Calculated properties

r2SCAN run on barium boride (space group #221), neutral native barium interstitial, 56-atom supercell, Ba-rich conditions finished: E_f = 9.95 eV
HISS run on Nb8MoRh7 (space group Fmmm), close pair (remark: doubtful: it includes the strain energy of another functional's geometry) finished: pair interaction energy (negative = attractive) = -0.430 eV
r2SCAN run on Hf2Ge (space group #140), iridium on the hafnium site, 1 of 16 replaced finished: density of states within about 0.4 eV of the Fermi energy = 0.469 states/eV per atom
PBEsol run on Nb2Hf3C3N2 (110) (space group #139), 9.0 Å thin film finished: E_surf = 1.70 J/m^2
r2SCAN run on Co2NiSi3 (space group P-3m1) finished: atomic volume = 10.5 Å³/atom
r2SCAN run on Cd5S3Se2 (010) (space group #44), 10.5 Å thin film finished: electron affinity χ = 4.25 eV
r²SCAN+SOC run on Sn3Pd2Y3 (10-10) (space group #189), 19.6 Å thin film finished: electron work function = 3.62 eV
r2SCAN run on wurtzite BP (space group P63mc), neutral P-on-B antisite, 36-atom cell finished: calculated largest gap near EF = 0.925 eV, calculated ε(lowest unoccupied) − ε(highest occupied) = 0.000 eV [experiment: undoped BP (F-43m): band gap = 2.0 eV (300 K)]
r²SCAN+rVV10 run on Ga4InP4As (space group #160) finished: hole conductivity effective mass (directional harmonic mean) = 0.224 m_0
r2SCAN run on rock salt radium oxide (110), 22.1 Å thin film finished: E_surf = 0.72 J/m^2
PBEsol run on Nb4Co3IrPb4 (space group P-43m) finished: Hill-averaged shear modulus GH = 61.81 GPa, Hill Young's modulus EH = 164.5 GPa, maximum zone-centre vibrational frequency of the computational cell = 260.1 cm⁻¹, enthalpy of mixing ΔH_mix from the F-43m end members NbIrPb and NbCoPb = 13.50 meV per atom, νH = 0.331, longitudinal wave speed cL in a polycrystal = 4.565 km s⁻¹
r2SCAN run on YLi3As2 (space group #12), antimony on the arsenic site, 1 of 8 replaced finished: length of lattice vector a = 7.389 Å, unit cell dimension b = 4.263 Å, length of lattice vector c = 6.841 Å, doped-site bond distance d_avg, averaged over the 10 nearest neighbours = 2.884 Å, volumetric strain based on volume per atom = 2.791 %
HSE06 run on ScZr3Zn8 (space group P3m1), Mg substituting for Zr (next to 12 Zn and 4 Zr), 1 in 9 finished: density of states within about 0.4 eV of the Fermi energy = 0.643 states/eV per atom
HSE12s run on CoScGe (10-10) (space group #189), 5.5 Å thin film (remark: doubtful: the cells may be in different spin or electronic states, so their differences needn't come from the stated change) finished: electron work function = 3.70 eV
HSE06 run on wolframite-type scandium orthoniobate, copper on the niobium site, 1 of 4 replaced finished: length of lattice vector a = 4.784 Å, unit cell dimension b = 5.559 Å, length of lattice vector c = 5.063 Å, doped-site bond distance d_avg, averaged over the 6 nearest neighbours = 1.887 Å, volumetric strain based on volume per atom = -3.030 %
PBEsol run on FeSeS (010) (space group #14), 13.8 Å thin film finished: electron affinity χ = 4.91 eV